At the DFT-PBE level, bcc Sn (Im-3m) (remark: doubtful) shows a density of states within about 0.4 eV of the Fermi level of 0.561 states/eV per atom.

According to DFT (LDA), a (100)-oriented tetragonal YCuAs2 surface (P4/nmm) (thickness t = 7.7 Å) has a density of states within about 0.2 eV of the Fermi level of 0.250 states/eV per atom.

According to DFT-PBEsol, Pb substituting for In (next to 3 As and 1 P) in In5P2As3 (Cm) (1 in 15) (remark: doubtful: it includes the strain energy of another functional's geometry) has a substitution energy of 1.24 eV.

At the DFT-PBEsol level, a Nb_Sn center (next to 3 S and 3 Se) in rhombohedral Sn4S5Se3 (R3m) (1 in every 8 substituted) (remark: doubtful: the moment doesn't fit the electron count, so bands are partly filled on this k-mesh) shows a net spin moment of the cell of 0.767 μB and a largest spin moment on one atom of 0.334 μB.

According to DFT-PBEsol, a C_Ge center in rhombohedral GeSi3 (R3m) (+1.5% biaxial strain in the (0001) plane (cubic {111}), 1 in 7 substituted) has a lattice constant a of 3.938 Å, a lattice constant c of 18.47 Å, a mean distance from the doped site to its 4 nearest neighbours of 2.009 Å and a change in volume per atom of -2.438 %.

According to PW91, a (11-20)-oriented trigonal Ga2NP surface (P3m1) (thickness t = 7.1 Å) has an electron affinity of 4.31 eV.

According to DFT-PBE, cubic ScN has a volume of 11.4 Å³/atom. In the lab, it shows a volume of 10.94 Å³/atom (diffraction).

According to DFT (LDA), a Sn_Se× center (site 6 of 7) in monoclinic SnGa4Se7 (Pc) (vs. pure elements, 24 atoms/cell) (remark: doubtful: it includes the strain energy of another functional's geometry) has a formation energy of 1.89 eV.

At the DFT-PBEsol level, a (100)-oriented orthorhombic CsAuO surface (Cmcm) (thickness t = 8.7 Å) shows a surface energy of 0.24 J/m2.

According to optB86b-vdW, trigonal Ru2CoPt4Ge2Si2 (P3m1) (remark: doubtful: it includes the strain energy of another functional's geometry) has a formation energy of -0.21 eV/atom.

At the DFT-r2SCAN level, a (0001)-oriented ilmenite-type ZnTiO3 surface (R-3) (thickness t = 13.8 Å) shows an electron affinity of 3.21 eV.

At the MACE-MPA-0+D3(BJ) (machine-learned potential) level, a Cd_i× center in monoclinic Cd2Zn3S5 (Cm) (vs. pure elements, 30 atoms/cell) shows a formation energy of 2.55 eV.

According to DFT-PBE, a (11-20)-oriented delafossite PtCoO2 surface (thickness t = 7.0 Å) has a theoretical band gap of 0.00 eV. In the lab, bulk PtCoO2 (delafossite 3R, R-3m) shows a band gap of 0 eV (metallic, no gap).

According to DFT-PBE, Zn substituting for Al (site 1 of 3) in InAlN2 (Cm) (1 in 9) (remark: doubtful: the moment doesn't fit the electron count, so bands are partly filled on this k-mesh) has a net spin moment of the cell of 0.830 μB and a largest spin moment on one atom of 0.146 μB.

According to RPBE, YIn3N4 (Pmmm) has a density of states within about 0.4 eV of the Fermi level of 0.023 states/eV per atom.

At the DFT-r2SCAN level, monoclinic GeSiO4 (P2/c) shows a theoretical band gap of 4.20 eV.

According to revPBE, an As_N center (site 2 of 3) in monoclinic HfTiNbN3 (C2) (1 in every 15 substituted) (remark: doubtful: it includes the strain energy of another functional's geometry) has a substitution energy of 4.84 eV.

At the rev-vdW-DF2 level, monoclinic Hf2ZrSSe5 (Cm) shows a volume of 24.8 Å³/atom.

According to r²SCAN+D3(BJ), a P_Se center in tetragonal Bi2O2Se (I4/mmm) (1 in every 5 substituted) has a theoretical widest gap near the Fermi level of 0.455 eV and a theoretical gap between filled and empty levels of 0.000 eV.

According to MACE-MPA-0 (machine-learned potential), the (100) surface of Ni3Sn2 (Pnma) (3.5 Å film) has a surface energy of 1.14 J/m2.

At the revPBE level, VCr3Te6 (R-3) shows a magnetic moment of 1.10 μB/atom.

At the r²SCAN+rVV10 level, a sheet of ZrI2 (Pmn21) (2 layers) shows a cleavage energy of 0.24 J/m2.

At the DFT (LDA) level, a (001)-oriented cubic IrSi surface (P213) (thickness t = 9.5 Å) shows a work function of 4.92 eV. When IrSi (Pnma) is measured, the work function is 5.08 eV (photoemission in UHV).

According to rev-vdW-DF2, an Au_Cu center in hexagonal Cu3Sn (P63/mmc) (1 in every 18 substituted) has a density of states within about 0.4 eV of the Fermi level of 0.255 states/eV per atom.